Formula; Space group; Case; lab value; Theory; Remark; Result
ordered Cd0.5Mg0.5Te; P4/mmm; -; -; SevenNet-l3i5 (machine-learned potential); -; volume 27.9 Å³ per atom
delafossite AgAlO2; R-3m; -; -; DFT-HSE06; doubtful: it includes the strain energy of another functional's geometry; formation energy -2.07 eV per atom
Hf2ZrCrN2; Amm2; -; -; DFT-r2SCAN; -; volume 14.3 Å³ per atom
AuAlS2; Pccm; -; -; rVV10; -; bulk modulus 29 GPa
NaCa2TaO5; Immm; -; -; DFT-PBEsol; -; "transverse speed of sound in a polycrystal 3.174 km/s; elastic Debye temperature 440.0 K"
Mo6PtRh; Pm-3; -; -; DFT-PBEsol; -; bulk modulus 288 GPa
NiPt; R-3m; on the lattice of RuPt; -; DFT-r2SCAN; without LO-TO splitting; highest zone-center phonon frequency 218 cm⁻¹
BaAg3Ga; I4mm; -; -; DFT-PBEsol; without LO-TO splitting; highest zone-center phonon frequency 177 cm⁻¹
LiCd2InSe2S2; Fmm2; -; -; DFT-r2SCAN; -; hole mass (harmonic mean over directions) 0.452 m_e
LiRbHgTe; F-43m; -; -; DFT-HSE06; -; volume 32.7 Å³ per atom
ordered HgSe0.75Te0.25; R3m; -; -; Stillinger-Weber (force field); -; lowest optical phonon at the zone centre (negative if imaginary) 28.85 cm⁻¹
AgCdBi; C2/m; -; -; N12; -; theoretical band gap 0.00 eV
ordered Zn0.5Hg0.5S0.25Se0.75; P3m1; -; -; HISS+SOC; -; theoretical band gap 1.08 eV
Ca4NSbTe; Cmcm; -; -; r2SCAN+rVV10; -; volume 25.7 Å³ per atom
B2 TiRu; Pm-3m; -; volume = 14.47 Å³/atom (diffraction); DFT-PBEsol; -; volume 14.1 Å³ per atom
MgPbSSe; P-6m2; -; -; DFT (LDA); doubtful; mean electron effective mass 0.72 electron masses